formula & symmetry & case & method & remark & result & lab value \\
\hline
Nb2Ta4Mo3 & P-3m1 & - & PET-OMAD-S (machine-learned potential) & - & elastic constant C44 52.31 GPa; Poisson's ratio (Hill average) 0.392; longitudinal speed of sound in a polycrystal 4.388 km/s; transverse speed of sound in a polycrystal 1.851 km/s; elastic Debye temperature 243.7 K & - \\
Zr2RuRh & Fm-3m & - & PET-OMat-S (machine-learned potential) & - & bulk modulus 169 GPa & - \\
LiMgAs & F-43m & - & rSCAN & - & volume 20 Å³/atom & - \\
9R-ZnS & R3m & - & r2SCAN+D3(BJ)-ATM & - & volume 19 Å³/atom & ZnS (16-layer polytype, P63mc): volume = 19.78 Å³/atom (diffraction) \\
ZrWNb₂N₄ & P3m1 & - & MACE-MPA-0 (machine-learned potential) & - & bulk modulus 292 GPa & - \\
MgZn₅Se₆ & Pmm2 & - & N12 & - & formation energy -0.7 eV/atom & - \\
MgBi2F8 & C2/m & - & rVV10 & - & electron effective mass 1.41 m_e & - \\
GaVO₄ & Cmcm & - & HSE06 & - & calculated band gap 4.8 eV & - \\
Mg₂CdZn₂Se₅ & R3m & +0.5% equibiaxial strain in (0001) & PBEsol & without LO-TO splitting & highest zone-center phonon 315 cm-1 & - \\
Cd₂Sn₂As₂BiSb & C2 & uniaxial [100] strain of +2.4%, laterally clamped & HSE06 & - & energy relative to the unstrained cell 4.082 meV/atom; uniaxial stress, positive in tension 1.675 GPa & - \\
Hf₂TaCN & R3m & - & vdW-DF-cx & doubtful: it includes the strain energy of another functional's geometry & formation energy -1.2 eV/atom & - \\
Rb₂ZnGeSe₄ & I-42m & -1% equibiaxial strain in (100) & HSE06 & - & calculated smallest direct gap 3.071 eV & - \\